DFT results

PBE gives NiFe (space group No. 166) a magnetization M of 1.59 μB per atom. Experiment gives NiFe (alloy, Fm-3m) a saturation moment per atom of 1.64 μB (magnetic induction). PBEsol gives Fe6Co5Ni (space group No. 65) a calculated Eg of 0.00 eV.